Simulation summary

[DFT-PBE] hexagonal TiMgB4 in P6/mmm, hexagonal, B-site C, 25% C-doped: D(E) averaged from about 0.4 eV below to about 0.4 eV above E_F = 0.244 states/eV per atom
[DFT-PBEsol] monoclinic CoIrSi2(001) surface in P21, monoclinic, 13.7 Å thin film: γ_surf = 1.82 J/m²
[DFT-r2SCAN] monoclinic VTiHf2Si8 in Cm, monoclinic (remark: doubtful: it includes the strain energy of another functional's geometry): formation energy per atom = -0.44 eV per atom
[HSE06@PBE] rhombohedral thallium arsenic selenide in R3m, rhombohedral: calculated energy gap = 0.72 eV [lab value: band gap = 1.3 eV]
[DFT-r2SCAN] rhombohedral VSiC2 in R3m, rhombohedral, vanadium-site In, substitution level 1/7: D(E) averaged from about 0.4 eV below to about 0.4 eV above E_F = 0.373 states/eV per atom
[DFT-PBE] hexagonal Nb2TaN3 in P-6m2, hexagonal, Nb-site Ti, substitution level 1/8: lattice parameter a = 2.953 Å, c = 8.616 Å, ⟨d⟩ from the doped site to its 6 NNs = 2.221 Å, ΔV_atom/V_atom = -0.855 %
[DFT-r2SCAN] HfSiTe in P4/nmm, (100) surface, 3.7 Å film (remark: doubtful: it includes the strain energy of another functional's geometry): γ_surf = 1.43 J/m²
[DFT-r2SCAN] trigonal RuTi2Sr3O9 in P-3m1, trigonal: volume = 12.0 Å3/atom
[DFT-r2SCAN] tetragonal ordered Mg0.5Zn0.5Hf2N3I in I4/mmm, tetragonal: formation energy per atom = -1.27 eV per atom
[DFT (LDA)] wurtzite aluminum arsenide(10-10) surface in P63mc, hexagonal, 6.9 Å thin film: VBM depth below vacuum = 5.49 eV [lab value: AlAs (F-43m): ionisation energy = 6 eV]
[DFT-PBE] fcc gold(110) surface, 13.0 Å thin film: D(E) averaged from about 0.2 eV below to about 0.2 eV above E_F = 0.281 states/eV per atom
[PW91] 1T-TiSSe, 2D form, layer count 1: calculated energy gap = 0.00 eV
[HSEsol] indium monotelluride, In-site Hg in a sheet, substitution level 1/18 (remark: doubtful): net spin magnetic moment per cell = 1 μB
[PET-MAD-S 1.6 (machine-learned potential)] rhombohedral TiZrCS in R3m, rhombohedral: formation energy per atom = -1.46 eV per atom
[DFT-PBE] trigonal TaSiC2 in P3m1, trigonal, neutral H interstitial, relative to the pure elements, supercell of 32 atoms: E_form = -0.09 eV
[DFT-PBE] rhombohedral ordered BiIn0.5Ga0.5O3 in R3, rhombohedral, Bi-site Cd (3-fold site), substitution level 1/6: lattice parameter a = 5.686 Å, ⟨d⟩ from the doped site to its 3 NNs = 2.223 Å, ΔV_atom/V_atom = -2.053 %
[DFT-r2SCAN] rhombohedral ordered Mg0.5Hg0.5Se0.5Te0.5(11-20) surface in R3m, rhombohedral, 4.4 Å thin film: γ_surf = 0.24 J/m²
[DFT-PBEsol] HfZrGeSiO8 in I-4: mass per unit volume = 6.896 g/cc, mean nearest-neighbour distance = 1.788 Å, lattice parameter a = 4.792 Å, c = 10.46 Å, mean Zr–neighbor distance (8 nearest neighbors) = 2.201 Å, mean Hf–neighbor distance (8 nearest neighbors) = 2.176 Å
[PBE+D3(BJ)] monoclinic ordered YCI0.5Br0.5 in Cm, monoclinic, 2D form, layer count 1: formation energy per atom = -1.15 eV per atom
[DFT-r2SCAN] Co2NiSi6 in P-3m1: D(E) averaged from about 0.4 eV below to about 0.4 eV above E_F = 0.223 states/eV per atom
[MACE-MPA-0 (machine-learned potential)] HgZnS2 in R3m, (11-20) surface, 4.0 Å film: γ_surf = 0.17 J/m²
[PET-OMAD-S (machine-learned potential)] trigonal ordered MgS0.5Se0.5(11-20) surface in P3m1, trigonal, 6.2 Å thin film: γ_surf = 0.52 J/m²
[MACE-MPA-0 (machine-learned potential)] rhombohedral ordered ZnS0.4Se0.4Te0.2(11-20) surface in R3m, rhombohedral, 4.0 Å thin film: γ_surf = 0.20 J/m²
[DFT-PBEsol] NbFeSb in F-43m, neutral Sb-on-Nb antisite, 24-atom cell, from the pure elements (remark: doubtful: it includes the strain energy of another functional's geometry): E_form = 1.57 eV
[DFT (LDA)] rhombohedral GeSb2Se2Te2 in R3m, rhombohedral, neutral Ge on the Se site (next to 3 Sb), supercell of 28 atoms: calculated E_gap (HOMO-LUMO) = 0.000 eV
[DFT-PBEsol] Hf2CoCuGe2 in R3m, (11-20) surface, 4.1 Å film: VBM depth below vacuum = 4.10 eV
[DFT-PBEsol] orthorhombic ZnMg5O6 in Amm2, orthorhombic: lattice parameter a = 4.219 Å, lattice constant b = 3.492 Å, c = 18.10 Å
[HSE06@PBE] orthorhombic ordered Sn0.5Si0.5O2 in Cmmm, orthorhombic: calculated energy gap = 4.04 eV
[DFT-PBEsol] MnP-type PdGe in Pnma: volume = 15.8 Å3/atom [lab value: volume = 15.75 Å³/atom (diffraction)]
[DFT-PBEsol] tetragonal tetrapalladium sulfide(100) surface in P-421c, tetragonal, 7.7 Å thin film: γ_surf = 1.59 J/m²
[AM05] orthorhombic ordered TiSi0.75Ge0.25 in Fmmm, orthorhombic, neutral Ge monovacancy, supercell of 32 atoms: D(E) averaged from about 0.4 eV below to about 0.4 eV above E_F = 0.738 states/eV per atom
[DFT (LDA)] monoclinic ordered InTe0.5Se0.5 in C2/m, monoclinic, 2D form, layer count 1: calculated E_g (direct) = 1.338 eV